compound, symmetry, theory, volume per atom [Å³/atom], measured
LiTaSiO5, Cc, PBE0, 11.9, LiTaSiO5 (P21/c): volume = 11.91 Å³/atom (diffraction)